Simulation summary

| Formula | Symmetry | System | Functional | Remark | Result | experimental value |
|---|---|---|---|---|---|---|
| β-NaS | P63/mmc | - | PBE | - | a-axis length 4.519 Å; cell length c 10.31 Å | a = 4.494, c = 10.228 Å (X-ray rotation and powder photographs) |
| Ge2SiN4 | I-42d | Al substituting for Ge, 1 in 8 | PBE+D3 | - | calculated largest spacing between adjacent energy levels near the Fermi level 2.361 eV; calculated electronic gap between occupied and empty levels 0.000 eV | - |
| Hf2GeN2O3 | Cmc21 | - | PBE | doubtful: it includes the strain energy of another functional's geometry | mixing energy relative to Hf<sub>3</sub>N<sub>2</sub>O<sub>3</sub> and Ge<sub>3</sub>N<sub>2</sub>O<sub>3</sub> in the Cmcm structure 57.98 meV/atom | - |
| Hf<sub>3</sub>ZrSe<sub>8</sub> | P2/m | - | HSE06@PBE | - | calculated direct gap E<sub>g</sub>,dir 1.163 eV | - |
| Al<sub>2</sub>InGaO<sub>6</sub> | R3 | neutral Al<sub>Ga</sub>, 40-atom cell, from the pure elements | r2SCAN | - | formation enthalpy -2.93 eV | - |
| MnFeCl4 | C2/m | sheet, 2 layers | rVV10 | - | N(E<sub>F</sub>) 0.815 states/eV per atom; spin polarisation near the Fermi level -100 %; max. atomic spin moment m<sub>s</sub> 4.344 μB | - |
| Si<sub>3</sub>CGe<sub>2</sub> | Imm2 | (100) surface, 5.4 Å film | PET-MAD-S 1.6 (machine-learned potential) | - | γ<sub>surf</sub> 1.23 J/m² | - |
| In3Al3P3Sb2As | P31m | (10-10) surface, 12.6 Å film | PBE | - | IP 4.65 eV | - |
| lead monotelluride (PbTe) | - | free-standing 2D crystal | PBE0@PBE | - | calculated band gap E<sub>g</sub> 2.24 eV | - |
| tungsten mononitride (WN) | - | film with its surfaces parallel to the (10-10) planes, about 8 Å thick, with Ta for the outermost W | PBE | - | average nearest-neighbor distance 2.008 Å; out-of-plane distance between the outermost atoms 6.166 Å; separation between a replacement atom and the closest atom in the rest of the thin film 1.998 Å | - |
| Li<sub>2</sub>PtOsO<sub>6</sub> | R-3 | neutral V<sub>Li</sub>, 40-atom cell | PBE | - | mean radial shift ⟨Δr⟩ of the defect's first neighbours (negative if inward) 0.035 Å; largest atomic shift in the host crystal 0.063 Å | - |
| MoSiC<sub>2</sub> | P3m1 | - | PBEsol | - | electronic density of states near the Fermi level (within about 0.2 eV) 0.305 states/eV per atom; average Fermi velocity 3.589 10⁵ m/s | - |